First-principles data

ScTaO₄ (No. 31) by DFT-PBEsol => bulk modulus B0 112 GPa
CaCl2 (Fm-3m) by PET-MAD-S 1.6 (machine-learned potential) => bulk modulus B0 45 GPa
Pt by DFT-PBE => bulk modulus B0 250 GPa [measured: bulk modulus 278.3 GPa (300 K)]
In₂NP (No. 115) by revPBE => bulk modulus B0 75 GPa
Cs₃Cl₂Br (No. 71) by PET-OMat-S+D3(BJ) (machine-learned potential) => bulk modulus B0 13 GPa
LiNbO3-type MgTiO₃ by MACE-MPA-0 (machine-learned potential) => bulk modulus B0 155 GPa [measured: MgTiO3 (R-3): bulk modulus 161 GPa (single crystal, high-pressure single-crystal X-ray diffraction)]
InGaAl₂O₆ (No. 146) by MACE-MPA-0+D3(BJ) (machine-learned potential) => bulk modulus B0 207 GPa
Ag by PBE+D3(BJ) => bulk modulus B0 114 GPa [measured: bulk modulus 105 GPa (adiabatic)]
AuCu₃Sn₄ (No. 12) by PET-MAD-S 1.6 (machine-learned potential) => bulk modulus B0 84 GPa
SnGeSb4Te8 (C2/m) by MACE-MPA-0 (machine-learned potential) => bulk modulus B0 38 GPa
InGaNSb (No. 160) by MACE-MPA-0 (machine-learned potential) => bulk modulus B0 55 GPa
LiInCo₄Se₈ (No. 216) by DFT-r2SCAN => bulk modulus B0 78 GPa